[TPSS] rock salt CdO, at 6 gigapascals: volume per atom = 12.8 Å3/atom [experimental value: CdO (Fm-3m) at ambient pressure: volume = 12.94 Å³/atom (diffraction)]
[RPBE] Mg₂TiSiO₆ (No. 146), -3% uniaxial strain parallel to [1-100]: volume per atom = 9.9 Å3/atom
[DFT-PBE] NaNbOH₃ (No. 2): volume per atom = 11.9 Å3/atom
[DFT (LDA)] Na₆SbBi (No. 187): volume per atom = 28.3 Å3/atom